Simulation summary

1. rock-salt KCl (space group Fm-3m): PET-OMAD-S (machine-learned potential) atomic volume 30.4 Å³ per atom; vs expt.: volume 30.94 Å³/atom (diffraction)
2. Ba2YTaO6 (space group Fm-3m): DFT-PBE calculated bandgap energy 3.43 eV; vs expt.: band gap 4.6 eV (powder, diffuse reflectance)
3. Ga2AlBP4 (space group P3m1, #156): DFT-PBEsol atomic volume 18.0 Å³ per atom
4. Cd3PbS3Se (space group P3m1, #156): DFT-HSE06 calculated bandgap energy 2.01 eV
5. Cs2BiSbTe4 (space group C2/m): DFT-r2SCAN (remark: doubtful) harmonic average of the effective mass of holes over crystal directions 0.790 mₑ
6. TiMo3N4 (space group P-6m2, #187): DFT-PBE N(E) within ~0.2 eV of E_F 0.458 states/eV per atom
7. ordered Sn0.0625Ge0.0625Si0.875 (space group P-4m2, #115): PW91 (remark: doubtful: it includes the strain energy of another functional's geometry) formation enthalpy 0.05 eV atom⁻¹
8. HfGe2SiO8 (space group C2): HSE06@PBE calculated minimum direct energy gap 6.219 eV